First-principles data

CS14 (space group R-3m, #166), under 1.5 GPa by PET-OMat-S+D3(BJ) (machine-learned potential) (remark: without LO-TO splitting) -> highest Γ-point phonon frequency 1517 cm^-1
HfTaNbN3 (space group P3m1, #156) by PET-OMat-S (machine-learned potential) (remark: without LO-TO splitting) -> highest Γ-point phonon frequency 531 cm^-1
Co5Ga4Al (space group P4/mmm, #123) by PBEsol (remark: without LO-TO splitting) -> highest Γ-point phonon frequency 369 cm^-1
RbAlS2 (space group P42/m, #84) by PBEsol (remark: without LO-TO splitting) -> highest Γ-point phonon frequency 530 cm^-1
Co2Pd2Ni (space group I4mm, #107) by EAM (force field) (remark: without LO-TO splitting) -> highest Γ-point phonon frequency 281 cm^-1
BeGa2SiN4 (space group I-42m, #121) by PET-OMat-S (machine-learned potential) (remark: without LO-TO splitting) -> highest Γ-point phonon frequency 766 cm^-1
α-cristobalite GeO2 (space group P41212) by PBEsol (remark: without LO-TO splitting) -> highest Γ-point phonon frequency 908 cm^-1 [experiment: GeO2 (rutile, P42/mnm): highest zone-centre phonon = 870 cm⁻¹ (single crystal, B2g, Raman)]
Hf6SnSi (space group Pm-3, #200) by PBEsol (remark: without LO-TO splitting) -> highest Γ-point phonon frequency 213 cm^-1
La8P3NS3 (space group R-3m, #166) by PET-OMat-S (machine-learned potential) (remark: without LO-TO splitting) -> highest Γ-point phonon frequency 290 cm^-1
Fe13Co2 (space group C2/m, #12) by EAM (force field) (remark: without LO-TO splitting) -> highest Γ-point phonon frequency 309 cm^-1
NbIrCuAl (space group P42/mmc, #131) by PET-OMat-S (machine-learned potential) (remark: without LO-TO splitting) -> highest Γ-point phonon frequency 351 cm^-1
Cs2UO2Cl4 (space group C2/m), +1.5% biaxial strain in the (010) plane by r²SCAN (remark: without LO-TO splitting) -> highest Γ-point phonon frequency 907 cm^-1 [experiment: unstrained Cs2UO2Cl4 (C2/m): highest zone-centre phonon = 922 cm⁻¹ (infrared spectroscopy)]
CuSeO3 (space group P21/m, #11) by SevenNet-0 (machine-learned potential) (remark: without LO-TO splitting) -> highest Γ-point phonon frequency 833 cm^-1
UCr2 (space group Imma) by LDA (remark: without LO-TO splitting) -> highest Γ-point phonon frequency 370 cm^-1
PdNiCuSn (space group Pmmm) by HSE06 (remark: without LO-TO splitting) -> highest Γ-point phonon frequency 224 cm^-1
Cd3Hg2STe4 (space group R3m, #160) by r²SCAN (remark: without LO-TO splitting) -> highest Γ-point phonon frequency 245 cm^-1
HfAuGa (space group P-62m, #189) by HSE06 (remark: without LO-TO splitting) -> highest Γ-point phonon frequency 178 cm^-1
Cd2Fe3Ge (space group R-3m, #166) by PET-OMat-S (machine-learned potential) (remark: without LO-TO splitting) -> highest Γ-point phonon frequency 291 cm^-1
BaTiTe3 (space group P3m1, #156) by PBEsol (remark: without LO-TO splitting) -> highest Γ-point phonon frequency 230 cm^-1
CsBe4Bi3 (space group P4/mmm, #123) by PBEsol (remark: without LO-TO splitting) -> highest Γ-point phonon frequency 426 cm^-1
SrMg2Hg2 (space group I4/mmm, #139) by r²SCAN (remark: without LO-TO splitting) -> highest Γ-point phonon frequency 239 cm^-1
BaNa2GeSSe3 (space group P1, #1) by SevenNet-l3i5+D3(BJ) (machine-learned potential) (remark: without LO-TO splitting) -> highest Γ-point phonon frequency 351 cm^-1
BeHgCuSe3 (space group Imm2, #44) by PET-OMat-S (machine-learned potential) (remark: without LO-TO splitting) -> highest Γ-point phonon frequency 473 cm^-1
MoWO6 (space group P4mm, #99), biaxial ε∥ = -3%, (001) plane by r²SCAN (remark: without LO-TO splitting) -> highest Γ-point phonon frequency 1110 cm^-1
YTiZrIr2 (space group I-4m2, #119) by HSE03 (remark: without LO-TO splitting) -> highest Γ-point phonon frequency 277 cm^-1
CoPt6Sn (space group P4/mmm, #123) by PBEsol (remark: without LO-TO splitting) -> highest Γ-point phonon frequency 196 cm^-1
YS2 (space group C2/m) by r2SCAN+D3(BJ) (remark: without LO-TO splitting) -> highest Γ-point phonon frequency 523 cm^-1
Cd2LaAuTe4 (space group P2/m, #10) by PET-OMat-S (machine-learned potential) (remark: without LO-TO splitting) -> highest Γ-point phonon frequency 148 cm^-1
Hf2Zr4RuSn2 (space group Amm2, #38) by PBEsol (remark: without LO-TO splitting) -> highest Γ-point phonon frequency 208 cm^-1
Ag2TcFCl5 (space group I4mm, #107) by PBEsol (remark: without LO-TO splitting) -> highest Γ-point phonon frequency 604 cm^-1
C28H14Cl2N4 (space group P-1) by r2SCAN+D3(BJ) (remark: without LO-TO splitting) -> highest Γ-point phonon frequency 3205 cm^-1
Pb5C2Ge3 (space group R3m, #160) by PET-OMAD-S (machine-learned potential) (remark: without LO-TO splitting) -> highest Γ-point phonon frequency 446 cm^-1